Calculated properties

DFT-PBE gives trigonal ordered Ga1.5Al0.5AsBi (P3m1) a volume of 28.3 Å³/atom. PBE+D3(BJ) gives α-Si3N4 (P31c) (+1% biaxial (0001) strain at constant perpendicular cell length) a direction-averaged hole mass m_h (harmonic mean) of 1.412 m₀. HSE06@PBE gives hexagonal LiBaBi (P-62m) (+2% axial strain along [0001] at fixed cross-section) a theoretical VBM–CBM gap of 1.09 eV. DFT-r2SCAN predicts that V2InC (P63/mmc) (+1.5% biaxial strain in the (0001) plane) has a unit-cell parameter a of 3.054 angstrom, a length of lattice vector c of 13.37 angstrom, a density ρ of 7.032 g/cm³, a mean nearest-neighbour distance of 2.258 angstrom, a shortest bond length from In to its first coordination sphere of 2.910 angstrom and a longest In bond length in the first coordination shell of 3.054 angstrom. DFT-r2SCAN gives orthorhombic Nb3TaCN3 (Pmm2) an average DOS within approximately ±0.2 eV of the Fermi level of 0.453 states/eV per atom. As measured, Ba2ZnO3 (C2/c) has a volume of 17.36 Å³/atom (diffraction). MACE-MPA-0 (machine-learned potential) gives Ba2ZnO3 (C2/c) a volume of 18.3 Å³/atom. MACE-MPA-0 (machine-learned potential) predicts that cubic CoAg (Pm-3m) has a C11 of 102.7 GPa, a C12 of 130.5 GPa and a C44 of 98.53 GPa. AM05 gives tetragonal SrRuNO2 (P4/mmm) (remark: doubtful) a volume of 12.1 Å³/atom.